InTe in R3m, #160, free-standing 2D crystal, 3-layer by r2SCAN+D3(BJ) => hole mass (harmonic mean over directions) 1.105 m_e
CdCl2 in R-3m, #166, free-standing 2D crystal, 3-layer by LDA (remark: doubtful) => hole mass (harmonic mean over directions) 1.046 m_e
Cu2WS2Se2 in Fmm2, #42 by PBE+D3(BJ) => hole mass (harmonic mean over directions) 0.700 m_e, shear modulus (Hill average) 21.88 GPa, Young's modulus (Hill average) 53.54 GPa, Poisson's ratio (Hill average) 0.224
PbZnO2 in P4mm by rVV10 (remark: doubtful) => hole mass (harmonic mean over directions) 0.873 m_e
MgP2SnS6 in C2, #5 by r2SCAN+rVV10 => hole mass (harmonic mean over directions) 0.991 m_e
LiCuAgTeS3I in P1, #1 by r2SCAN => hole mass (harmonic mean over directions) 0.692 m_e
Ge2SSe in P2_1/m, #11 by rev-vdW-DF2 => hole mass (harmonic mean over directions) 0.477 m_e
Sn3ZnO4 in Pmm2, #25 by r2SCAN => hole mass (harmonic mean over directions) 0.541 m_e
Ga8Se5Te2S, free-standing 2D crystal by MS2 => hole mass (harmonic mean over directions) 2.233 m_e
W3MoS8 in Imm2, #44 by LDA => hole mass (harmonic mean over directions) 0.664 m_e
3R-MoS2 by LDA => hole mass (harmonic mean over directions) 0.732 m_e [observed: MoS2 (2H, P63/mmc): hole mass = 0.8 m_e (in the basal plane, 20 K, ARPES)]
YInAl2O6 in R3, #146 by r2SCAN => hole mass (harmonic mean over directions) 1.653 m_e